Calculated properties

We ran GGA-PBE on Cd5Zn3Se8 (Cm) and found that its mean electron effective mass is 0.06 m_e.
We ran B3LYP on K4ZnP2 (R-3m) (+1.5% biaxial strain in the (0001) plane) and found that its calculated band gap is 2.06 eV.
We ran HSE on cubic Ag2O (Pn-3m) (-1.6% biaxial strain in the (001) plane) and found that its calculated smallest direct gap is 1.193 eV. In the lab, unstrained Ag2O (Pn-3m) shows a band gap of 1.2 eV (approximate value).
When La3Ta2N3O4 (I-4m2) (uniaxial strain ∥ [110]: -2.25%) is calculated with r²SCAN, the mean transverse strain is 0.781 %.
When TiSi2O6 (C2) ((100) biaxial strain, ε = +0.5%) is calculated with GGA-PBEsol, the longest distance from Ti to its first shell of neighbours is 1.806 Å and the strain normal to the (100) plane is -0.131 %.
When wurtzite gallium monoarsenide (P6_3mc) (uniaxial strain ∥ [0001]: +1.5%) is calculated with GGA-PBEsol, the lattice constant a is 4.000 Å, the lattice constant c is 6.706 Å, the density is 5.168 g/cm³, the mean distance to the nearest neighbour is 2.464 Å, the shortest distance from As to its first shell of neighbours is 2.464 Å and the longest distance from As to its first shell of neighbours is 2.494 Å. When unstrained GaAs (P63mc) is measured, a = 3.989, c = 6.564 Å (powder). When unstrained GaAs (zincblende, F-43m) is measured, the density is 5.316 g/cm³ (300 K).
When MgAg2SiTe4 (Ama2) is calculated with GGA-PBE (remark: doubtful: it includes the strain energy of another functional's geometry), the formation energy is -0.17 eV/atom.
When Y3Ni4Ge6 (P21/m) is calculated with GGA-PBE, the formation energy is -0.70 eV/atom.
When CSi9 (R3m) is calculated with PET-OMAD-S (machine-learned potential), the formation energy is 0.17 eV/atom.
We ran PET-OMat-S (machine-learned potential) on In2AlN3 (Imm2) and found that its volume is 14.0 Å³/atom.
When Sn (elemental tin) (P6_3/mmc) is calculated with revTPSS, the density of states within about 0.2 eV of the Fermi level is 0.054 states/eV per atom.
When wurtzite boron monophosphide (P6_3mc) is calculated with GGA-PBEsol, the bulk modulus is 170 GPa. Experiment gives BP (F-43m) a bulk modulus of 169 GPa.